DFT results

| crystal | space group | case | measured | functional | remark | result |
|---|---|---|---|---|---|---|
| cubic SiAs2 | - | - | SiAs2 (Pbam): density = 4.3 g/cm³ | r²SCAN | - | mass per unit volume 5.32 g/cm³; energy above the convex hull of competing phases 146 meV per atom; cohesive energy of the solid 3.44 eV atom⁻¹; electronic density of states at the Fermi level N(EF) 0.15 per eV per atom |
| MoWSe4 | P-6m2 | - | Mo0.5W0.5Se2 (monolayer, P63/mmc): optical gap = 1.63 eV (monolayer, 12 K, photoluminescence) | HSE06+D3 | - | calculated band gap 1.15 eV |
| CsScSn2O6 | P-31m | - | - | r2SCAN+rVV10 | - | ΔEf -2.35 eV atom⁻¹ |
| ZnBaSbF | P4/nmm | - | - | r2SCAN+rVV10 | - | photon-energy span of the hyperbolic band 0.04 eV; CIELAB chroma 12; perceptual lightness L* 65; a* 3; color coordinate b* -11; solar-weighted absorptance of a planar surface 69 % |
| Ga2AuMg6 | P-62m | wavelength: 300, thickness: 10 | - | GGA-PBEsol | - | color coordinate b* 0.00; CIELAB chroma 2; solar-weighted absorptance of a planar surface 21 %; T_vis (daylight, 10 nm thick film) 17 %; photon-energy span of the hyperbolic band 0.00 eV; reflectance contrast between polarisations at 300 nm 0 points |
| Ba2AgF7 | C2/m | - | - | r2SCAN+rVV10 | - | mass per unit volume 5.33 g/cm³; cohesive energy of the solid 4.37 eV atom⁻¹ |
| KAsBr4 | Pnna | - | - | r2SCAN+rVV10 | - | average volume per atom 32.1 Å³ per atom |
| In3Ca | Pm-3m | - | - | r²SCAN | - | solar-weighted absorptance of a planar surface 17 %; plasmonic FOM (−Re ε/Im ε) at 532 nm 2.29; R(532 nm) 85 %; T_vis (daylight, 10 nm thick film) 23 %; reflectance contrast between polarisations at 532 nm 0 points |
| Nb2CN | R-3m | - | - | PBEsol with the coupling to phonons | - | electronic specific heat coefficient γ 4.99 mJ/(mol K²) |
| Al9Rh2 | P21/c | - | - | r2SCAN, for the best-conducting or the mean polarisation | above a zero of ε1 at 1.00 eV that is too damped to count | lowest plasmon energy for the electric field along the most conductive direction or averaged over directions 17.80 eV |
| ZrIBr | P21/m | - | - | PBE+D3 | - | mass per unit volume 5.84 g/cm³ |
| Ag3KSe2 | C2/m | - | volume = 23.98 Å³/atom (diffraction) | HSE | - | average volume per atom 24.9 Å³ per atom |
| K2HfSe3 | C2/c | - | - | r2SCAN+rVV10 | - | magnetic moment 0.00 Bohr magnetons per atom |
| TaTiH3 | R3m | - | - | r²SCAN | - | average volume per atom 8.5 Å³ per atom |
| EuCl9 | P1 | - | - | DFT-LDA | - | TD-DFT reflectivity R at λ = 58.4 nm 8.4 %; TD-DFT reflectivity R at λ = 30.4 nm 0.40 %; 1/α at 58.4 nm (TDDFT) 10.6 nm; 1/α at 30.4 nm (TDDFT) 103.6 nm; α⁻¹(30.4 nm)/α⁻¹(58.4 nm) 9.8 |
| PbHgO3 | R-3c | - | - | HSE | - | calculated band gap 0.00 eV |
| Ca2SbO3(OH)3 | Pmn21 | - | - | r²SCAN | - | mass per unit volume 3.89 g/cm³; energy above the convex hull of competing phases -2 meV per atom; cohesive energy of the solid 4.62 eV atom⁻¹ |
| Ga3Ni2 | P-3m1 | - | - | phonons alone in PBEsol, at 300 K | - | electronic mean free path ℓ at room temperature 19.0 nm |
| MgCdPtO4 | Imma | - | - | r²SCAN | - | ΔEf -1.53 eV atom⁻¹ |
| HfS2 | R-3m | - | - | r²SCAN | - | ΔEf -1.80 eV atom⁻¹ |
| InNaTe2 | I4/mcm | - | - | HSE06, on the structure from r2SCAN+rVV10 | - | ε∞ (HSE06) 8.00 |
| SnYBr | P4/nmm | - | - | r²SCAN | - | average volume per atom 26.6 Å³ per atom |
| Ir4OsFe | P4/mmm | - | - | r2SCAN, from the Fermi surface | - | ⟨ωp⟩ 5.71 eV |
| HfK4Te3Cl2 | C2/m | - | - | r2SCAN+rVV10 | without LO-TO splitting | highest Γ-point phonon frequency 207 cm^-1 |
| SnMgLa | I4/mmm | - | - | r²SCAN | - | magnetic moment 0.00 Bohr magnetons per atom |
| PdMgLi | P4/nmm | - | - | r²SCAN | - | mass per unit volume 4.63 g/cm³; energy above the convex hull of competing phases 95 meV per atom; cohesive energy of the solid 2.85 eV atom⁻¹; electronic density of states at the Fermi level N(EF) 0.30 per eV per atom |
| NiBaF5 | C2/m | - | - | r2SCAN+U | - | ΔEf -2.94 eV atom⁻¹ |
| TiCdCs2Se4 | Fddd | gap: HSE06 | - | the Bethe-Salpeter equation (on r2SCAN's bands, from HSE06's gap) | - | optical gap (first bright exciton, based on the HSE06 fundamental gap) 2.15 eV |
| ScAuCs2I6 | P4/mmm | - | - | r2SCAN+rVV10 | - | electron band mass 0.27 m_e |
| tetragonal AgI | P4/nmm | - | AgI (sphalerite, F-43m): static permittivity = 10 | r2SCAN+rVV10 | - | εs 8.3 |
| In2Tl3F7 | Amm2 | - | - | r²SCAN | - | mass per unit volume 7.28 g/cm³; energy above the convex hull of competing phases 9 meV per atom; cohesive energy of the solid 3.65 eV atom⁻¹ |
| RbH | P63/mmc | - | - | r²SCAN | - | magnetic moment 0.00 Bohr magnetons per atom |